Calculated properties

## lithium metatitanate (C2/m, no. 12)
hybrid DFT (HSE06) results
V/N: 8.8 Å³ per atom
measured: Li2TiO3 (C2/c): volume = 8.86 Å³/atom (diffraction)

## Li3MnFe4O8 (P1, no. 1)
DFT (r2SCAN) results
V/N: 11.2 Å³ per atom

## perovskite potassium nickel trifluoride (Pm-3m, no. 221)
r2SCAN linear response, mean field results
mean-field Néel temperature T_N from linear-response theory: 406 K

## Li3RuO4 (P4122, no. 91)
DFT (r2SCAN) results
ΔH_f: -1.81 eV atom⁻¹